r2SCAN predicts that palladium lead antimonide (Pd₆PbSb) [C2/m] (P4/mmm-type ordering) has an average volume per atom of 16.6 Å³/atom.
BEEF-vdW predicts that RuPt4Ni3 [I4/mmm] (remark: doubtful) has an average volume per atom of 14.0 Å³/atom.
MACE-MPA-0 (machine-learned potential) gives lanthanum nickel oxide (La₂NiO₄) [Cmce] (at a pressure of 5 GPa) (remark: doubtful: it relaxed to a cell whose proportions differ from the given one's by over 8%) an average volume per atom of 13.3 Å³/atom. In experiments on La2NiO4 (Cmce) at ambient pressure, the volume is 13.46 Å³/atom (diffraction).
PBEsol predicts that YAuOS [Cmme] (ε_biax = +1% in the (001) plane) has an average volume per atom of 17.2 Å³/atom.
WC gives nickel lithium arsenide (NiLiAs) [F-43m] an average volume per atom of 14.0 Å³/atom.
SCAN+rVV10 predicts that rock-salt cadmium monosulfide [Fm-3m] (ε_biax = +1.2% in the (111) plane) has an average volume per atom of 20.3 Å³/atom. Measurements on unstrained CdS (F-43m) find a volume of 24.81 Å³/atom (diffraction).
EAM (force field) gives the W-Co-Al compound W₂CoAl₃ [R-3m] (remark: doubtful: it relaxed to a cell whose proportions differ from the given one's by over 8%) an average volume per atom of 15.3 Å³/atom.
r2SCAN gives Ba2PtFeZn6 [Fm-3m] an average volume per atom of 22.3 Å³/atom.
PBEsol predicts that calcium bismuth titanium oxide (CaBi₂TiO₆) [R3] has an average volume per atom of 13.8 Å³/atom.
r2SCAN gives strontium silver tin sulfide (SrAg₂SnS₄) [I222] (-2.4% [010] uniaxial strain) an average volume per atom of 23.9 Å³/atom.
HSE06 gives the Ir-Co-Cu-Al compound IrCo₂Cu₂Al [Imm2] (at a pressure of 12 GPa) (remark: doubtful) an average volume per atom of 12.1 Å³/atom.
r2SCAN gives NaMnPO5 [P-1] an average volume per atom of 10.3 Å³/atom.
r²SCAN+D3(BJ) gives C₃H₉ClSi [P2₁/m] (at a pressure of 4 GPa) an average volume per atom of 8.6 Å³/atom. In the lab, C3H9ClSi (P21/m) at ambient pressure shows a volume of 11.72 Å³/atom (157 K, diffraction).
rev-vdW-DF2 gives Ti₂AsPSe₈ [C2/m] (ε_biax = -3.6% in the (001) plane) an average volume per atom of 21.0 Å³/atom.
MACE-MPA-0 (machine-learned potential) gives Cu₂ZnSiO₄ [C2/m] an average volume per atom of 10.9 Å³/atom.
SevenNet-0 (machine-learned potential) gives the Ag-Cu-Al compound Ag₄Cu₃Al [I4/mmm] an average volume per atom of 15.3 Å³/atom.
rev-vdW-DF2 predicts that Sc₆S₂Se₂Te₅ [C2/m] (at a pressure of 1 GPa) has an average volume per atom of 26.0 Å³/atom.
r²SCAN+rVV10 gives h-boron nitride an average volume per atom of 8.8 Å³/atom. In the lab, BN (P63/mmc) shows a volume of 9.04 Å³/atom (diffraction).
HSE06+D3 gives C₁₈Br₂F₁₀N₂S₂ [P2₁/c] (at a pressure of 2 GPa) an average volume per atom of 12.9 Å³/atom. As measured, C18Br2F10N2S2 (P21/c) at ambient pressure has a volume of 14.10 Å³/atom (110 K, diffraction).
BEEF-vdW predicts that the Mn-Rh-Cd compound MnRh₂Cd₄ [P4/mmm] has an average volume per atom of 19.7 Å³/atom.
PBEsol gives NaEuAg₂Cu₂Ge₄ [C222] an average volume per atom of 18.5 Å³/atom.
r2SCAN gives Sc₄AsSe₃ [Cmmm] (-1.5% [010] uniaxial strain) an average volume per atom of 20.3 Å³/atom.
PBEsol predicts that Ti₂IrPtNi₂Al₂ [P-4m2] has an average volume per atom of 13.6 Å³/atom.
r2SCAN predicts that strontium palladium germanide (SrPd₅Ge₂) [Immm] (ε_biax = +3.6% in the (001) plane) has an average volume per atom of 18.5 Å³/atom.